DFT results

CdI2-type MgI2 (P-3m1) | rev-vdW-DF2 | length of lattice vector a: 4.163 angstrom | c lattice constant: 6.849 angstrom [expt.: a = 4.157 Å (CdI2 type)]
CsCl-type GaRu | revPBE+D3 | length of lattice vector a: 2.984 angstrom [expt.: a = 3.01 Å (CsCl type)]
BaHgSe2 (Pmc21), on the r2SCAN+rVV10 structure | LAK | calculated E_gap: 1.37 eV [expt.: band gap = 1.56 eV (optical diffuse reflectance spectroscopy)]
orthorhombic antimony(III) sulfide | OFR2 | mean atomic volume: 24.6 Å³ per atom [expt.: volume = 24.37 Å³/atom (diffraction)]
B2 ScIr (Pm-3m) | HSE06+D3 | mean atomic volume: 15.7 Å³ per atom [expt.: volume = 16.48 Å³/atom (diffraction)]
strontium magnesium tetrafluoride (P2₁) | LAK | length of lattice vector a: 7.441 angstrom | unit-cell edge length b: 16.934 angstrom | c lattice constant: 7.817 angstrom | angle between the a and c axes: 105.08 deg
YbP (Fm-3m) | SCAN (remark: in its own antiferromagnetic order) | total magnetic moment per atom: 0.00 Bohr magnetons per atom
ZrCuRbSe₃ (Cmcm), on the r2SCAN+rVV10 structure | DD-RSH-CAM with spin-orbit coupling | calculated E_gap: 1.19 eV [expt.: band gap = 0.95 eV (diffuse reflectance)]
hydrophilite (calcium dichloride) | SCAN | calculated E_gap: 6.04 eV [expt.: band gap = 10.5 eV (single crystal, XPS and quantum yield)]
dipotassium chromate (Pnma) | r²SCAN+D3 (remark: the highest polar mode's) | ωTO(Γ): 982 1/cm
chalcopyrite ZnSnAs2 (I-42d) | BEEF-vdW | length of lattice vector a: 5.984 angstrom | c lattice constant: 12.008 angstrom [expt.: a = 5.851, c = 11.703 Å (experimental value quoted from earlier work)]
AuBe5-type Ni₅Zr | HSE06+D3 | formation energy: -0.34 eV atom⁻¹ [expt.: formation enthalpy = -209.9 kJ/mol (powder, calorimetry)]